formula & symmetry & case & experimental value & method & remark & result \\
\hline
α-Ta$_{5}$Si$_{3}$ & I4/mcm & - & - & Ziman's formula (on r2SCAN's electron-phonon coupling, with PBEsol's spin-orbit correction) & - & temperature coefficient of the phonon-limited resistivity at 300 K (r2SCAN, with any spin-orbit correction) 0.373 % per K \\
MgBeSe$_{2}$ & I$\bar{4}$2d & (102) surface & - & r2SCAN & - & IP 6.33 eV \\
BaBiAs$_{2}$ & C2/m & - & - & r2SCAN, intrinsic part, bands filled at 300 K & - & unconventional spin Hall conductivity (r²SCAN, spin polarisation along the spin flow) 109 ħ/e S/cm; r2SCAN SHC -26 ħ/e S/cm \\
Au4Pb3 & Cmcm & - & - & r2SCAN & - & bulk modulus K 75 GPa \\
wurtz-stannite AgCd$_{2}$GaS$_{4}$ & - & - & volume = 23.30 Å³/atom (293 K, diffraction) & HSE06 & - & mean atomic volume 23.7 Å³/atom \\
Sr$_{2}$GeO$_{4}$ & P2$_{1}$/c & - & - & HSE06 & - & E$_{form}$ -2.58 eV/atom \\
NiCoAs$_{2}$S$_{2}$ & P2$_{1}$ & - & - & r2SCAN & - & bulk modulus K 123 GPa \\
Zn$_{2}$InPN$_{4}$ & I$\bar{4}$ & - & - & r2SCAN+rVV10 & - & crystal density 6.03 g cm⁻³; formation energy with respect to competing phases 40 meV per atom; atomisation energy per atom 4.07 eV/atom \\
LiAgGa & P6$_{3}$/mmc & - & - & r2SCAN & - & crystal density 6.25 g cm⁻³; formation energy with respect to competing phases 53 meV per atom; atomisation energy per atom 2.63 eV/atom; electronic density of states at the Fermi level N(E$_{F}$) 0.27 per eV per atom \\
WZnAl$_{2}$ & I4/mmm & - & - & r2SCAN & - & magnetic moment 0.00 μB/atom \\
Ti2SnO6 & P42/mnm & - & - & r2SCANh & - & high-frequency relative permittivity 5.36; wavenumber of the lowest optical phonon at the Γ point -54 cm-1; highest phonon frequency at Γ with the non-analytical term correction 811 cm-1 \\
In$_{3}$GaSb$_{4}$ & I$\bar{4}$2m & - & - & r2SCAN with independent particles and HSE06's gap, at long wavelengths & - & static birefringence Δn (IPA) 0.006; independent-particle refractive index in the long-wavelength limit 3.63 \\
GdBiTe$_{3}$ & R3m & - & - & HSE06 & - & computed minimum direct energy gap 1.42 eV \\
PbC$_{4}$O$_{4}$ & I4/mcm & - & - & r2SCAN+rVV10 & - & E$_{form}$ -0.74 eV/atom \\
SrCuTeF & P4/nmm & (101) surface & - & r2SCAN+rVV10 & - & surface energy 0.64 J/m^2 \\
SrTi(BO$_{3}$)$_{2}$ & R$\bar{3}$ & (10$\bar{1}$4) surface & - & r2SCAN & - & surface energy 0.72 J/m^2 \\
SrCa(O$_{2}$)$_{2}$ & P4/mmm & - & - & HSE06, on the structure from r2SCAN, of the electrons alone, at long wavelengths & - & birefringence Δn calculated with HSE06 0.085; refractive index n (HSE06) 1.736 \\
PuTa$_{2}$Ru$_{3}$ & P4/mmm & - & - & r2SCAN & - & crystal density 14.56 g cm⁻³; formation energy with respect to competing phases -23 meV per atom; atomisation energy per atom 6.74 eV/atom; electronic density of states at the Fermi level N(E$_{F}$) 0.42 per eV per atom \\
Sr$_{3}$MgIn & Cmcm & - & - & r2SCAN+rVV10 & - & bulk modulus K 21 GPa \\
AuAsS & Pca2$_{1}$ & wavelength: 630, thickness: 600, diameter: 10, bias: 0.5, gap: HSE06, bands: semilocal, shift: 0.85 & - & HSE06, with r2SCAN's spin-orbit correction and a shift set by hand & with an input set by hand & computed absorber energy bandgap (E$_{g}$) in the photodiode 1.68 eV \\
Zn$_{3}$BeTe$_{4}$ & I$\bar{4}$2m & temperature: 900, bands: hse06, carriers: holes, doping: 19 & - & r2SCAN's bands fitted to HSE06's (with spin-orbit coupling) & - & E$_{g}$ of the adopted band structure in HSE06 with spin-orbit interaction 2.49 eV \\
AgCuMgSiTe$_{4}$ & I$\bar{4}$ & (110) surface & - & r2SCAN+rVV10 & perhaps lowered by a distortion & surface energy 0.60 J/m^2 \\
NdCo4B & P6/mmm & - & - & r2SCAN & - & bulk modulus K 156 GPa \\
K$_{2}$CuP & Cmcm & - & - & r2SCAN+rVV10 & - & shear elastic modulus 13 GPa; elastic modulus 34 GPa \\
D03 Fe$_{3}$Co & - & - & - & PBEsol & - & average transport spin polarization P (phonon scattering only) 75 %; max. current spin polarization P$_{max}$ over all directions (e–ph scattering only) 75 %; magnitude of the mean phonon-limited current spin polarization 75 %; electron-phonon resistivity at 300 K along the direction of highest conductivity 5.67 μΩ·cm \\
Ge$_{4}$TeS$_{3}$ & P$\bar{1}$ & - & - & r2SCAN+rVV10 & - & computed minimum direct energy gap 1.19 eV \\
Ni$_{3}$ZnSi$_{2}$ & P1 & - & - & r2SCAN & - & mean atomic volume 11.3 Å³/atom \\
Fe$_{3}$Pd$_{4}$ & C2/m & - & - & r2SCAN & - & shear elastic modulus 50 GPa; elastic modulus 137 GPa \\
MnFeSi$_{2}$ & P2$_{1}$ & - & - & r2SCAN & - & crystal density 6.11 g cm⁻³; formation energy with respect to competing phases 37 meV per atom; atomisation energy per atom 4.60 eV/atom; electronic density of states at the Fermi level N(E$_{F}$) 0.50 per eV per atom \\
TaIr$_{8}$ & I4/mmm & - & - & phonons alone in PBEsol, at 300 K, with spin-orbit coupling & - & ρ$_{ph}$(300 K) with SOC 22.13 μΩ·cm; electron mean free path λ at 300 K (with SOC) 4.9 nm \\
alpha-quartz BeF$_{2}$ & P3$_{1}$21 & - & - & r2SCAN+U & - & computed minimum direct energy gap 9.56 eV \\
PbCd$_{6}$O$_{8}$ & Fm$\bar{3}$m & - & - & Boltzmann equation in r2SCAN & - & proportion of the phonon thermal conductivity due to interband tunnelling at 300 K in r2SCAN 12.05 %; ratio of maximum to minimum directional lattice thermal conductivity at 300 K from the Boltzmann transport equation with the r2SCAN functional 1.00; lowest principal lattice thermal conductivity at 300 K from the phonon Boltzmann equation with r2SCAN force constants 3.76 W m⁻¹ K⁻¹; mean relative phonon linewidth at 300 K (r2SCAN) 6.3 %; isotropic average of the lattice thermal conductivity tensor at 300 K (Boltzmann transport, r2SCAN meta-GGA) 3.76 W m⁻¹ K⁻¹ \\